Measurements on Ti (Im-3m) find a volume of 17.68 Å³/atom (298 K, diffraction). When Ti (space group Im-3m, #229) is calculated with r2SCAN, the volume is 17.2 Å³ per atom.